Formula & Space group & System & Theory & Result & experiment \\
\hline
Bi$_2$Pt$_3$K$_4$ & No. 189 & - & r2SCAN & density ρ 7.99 g cm⁻³; formation energy ΔE$_{cp}$ relative to the most competing phases 171 meV/atom; cohesive energy E$_c$ 3.03 eV per atom; electronic density of states at the Fermi level N(E$_F$) 0.48 per eV per atom & - \\
SiSF$_2$ (031) & No. 38 & - & r²SCAN+rVV10 & surface formation energy 0.1 J/m2 & - \\
MgGa2S4 & R-3m & - & HSE06+D3 & calculated electronic band gap 2.4 eV & - \\
CdSiP$_2$ chalcopyrite & - & - & r2SCAN & density ρ 3.97 g cm⁻³; formation energy ΔE$_{cp}$ relative to the most competing phases -114 meV/atom; cohesive energy E$_c$ 3.42 eV per atom & density 4 g/cm³ (chalcopyrite) \\
Sn$_3$PtIr$_2$ & No. 193 & - & r2SCAN & K$_0$ 162 GPa & - \\
Lu$_3$AsS$_3$ & No. 221 & - & r²SCAN+rVV10 & average volume per atom 23 A^3/atom & - \\
TaInO$_3$ & No. 15 & non-spin-polarized & r2SCAN & E$_f$ -2.4 eV per atom & - \\
Rb16K16NaO8Cl15 & P2 & - & r²SCAN+rVV10 & average volume per atom 31 A^3/atom & - \\
Al$_6$Co$_2$BeO$_{12}$ & No. 164 & - & r²SCAN+U & K$_0$ 216 GPa & - \\
CrBa$_2$S$_4$ & No. 11 & - & r2SCAN & density ρ 3.93 g cm⁻³; formation energy ΔE$_{cp}$ relative to the most competing phases 24 meV/atom; cohesive energy E$_c$ 4.53 eV per atom & - \\
Be$_3$ZnSe$_4$ & No. 25 & - & HSE06 with spin-orbit coupling where it matters, at 300 K & valence-band DOS effective mass m$_d$* from HSE06 0.61 m₀ & - \\
Cu$_2$KPO$_4$ & No. 140 & - & the study of doping limits (r²SCAN, against HSE06's band edges) & n-type pinning energy below the CBM 1.53 eV & - \\
calcium ferrite-type Al$_2$MgO$_4$ & - & - & HSE06 & calculated direct gap E$_g$^dir 7.14 eV & - \\
CuNaO$_2$ (101) & No. 14 & - & r²SCAN+U+rVV10 & surface formation energy 1.1 J/m2 & - \\
Na (310) & No. 136 & - & r2SCAN & work function 2.8 eV & Na (Im-3m): work function 2.75 eV \\
TiMnLi$_2$O$_4$ & No. 74 & - & r²SCAN+U & magnetic moment 0.0 μB/atom & - \\